[PBEsol] BeZnGe2N4 (I-4): cell volume per atom = 10 Å3/atom
[PBEsol] In5Ga2As3Bi4 (R3m): cell volume per atom = 32 Å3/atom
[HSE06] Sb3Te2 (R-3m): cell volume per atom = 31 Å3/atom
[HSE06] AcLaTl2SeS3 (Pm): cell volume per atom = 31 Å3/atom
[r²SCAN] Cu3VSe3Te (R3m): cell volume per atom = 23 Å3/atom
[mBEEF] RbAgCdTe2 (I-4m2): cell volume per atom = 33 Å3/atom
[r2SCAN+D3(BJ)-ATM] ordered ZrSi0.5Ge0.5O4 (I-4m2): cell volume per atom = 11 Å3/atom
[SOGGA] Sr2LaFe3O9 (P-3m1): cell volume per atom = 11 Å3/atom
[SevenNet-0+D3(BJ) (machine-learned potential)] OsRuFe2P8 (C2/m), +2% uniaxial strain along [001]: cell volume per atom = 13 Å3/atom
[LDA] InGa2Al3As6 (Pmm2): cell volume per atom = 23 Å3/atom
[PET-MAD-S 1.6 (machine-learned potential)] Ga6BAs7 (R3m): cell volume per atom = 21 Å3/atom
[MACE-MPA-0 (machine-learned potential)] ordered Mg1.5Zn0.5OS (C2): cell volume per atom = 17 Å3/atom
[HSE06] ZrRu3C (Pm-3m): cell volume per atom = 13 Å3/atom
[PET-OMAD-S (machine-learned potential)] SrPb5Se6 (C2/m), at 1.5 GPa: cell volume per atom = 28 Å3/atom
[PET-OMat-S (machine-learned potential)] Al2BP3 (P3m1): cell volume per atom = 18 Å3/atom
[PET-OMat-S (machine-learned potential)] Sr2PtZn (R3m): cell volume per atom = 34 Å3/atom
[LDA] Hf3S4Se2 (Cm): cell volume per atom = 21 Å3/atom
[PET-OMAD-S (machine-learned potential)] Ba2Mn2FeCoP4 (C222), at 6 GPa: cell volume per atom = 16 Å3/atom
[r2SCAN+D3(BJ)-ATM] KN3 (R-3m): cell volume per atom = 20 Å3/atom; vs observed: KN3 (I4/mcm): volume = 16.62 Å³/atom (diffraction)
[PBEsol] B2AsSb (R3m), -3% uniaxial strain along [1-100]: cell volume per atom = 15 Å3/atom
[HSE06] ScZrF6 (Fm-3m): cell volume per atom = 18 Å3/atom
[PBEsol] Sr2AgAl (C2): cell volume per atom = 32 Å3/atom
[PBEsol] ZrTa2W3 (P2/m): cell volume per atom = 17 Å3/atom
[HSE06] BaAu2Sb2 (P2_1/m): cell volume per atom = 27 Å3/atom